As measured, Hf2Au (I4/mmm) has a volume of 20.19 Å³/atom (diffraction). According to RPBE, Hf2Au (space group I4/mmm) has a volume of 21.1 Å³ per atom.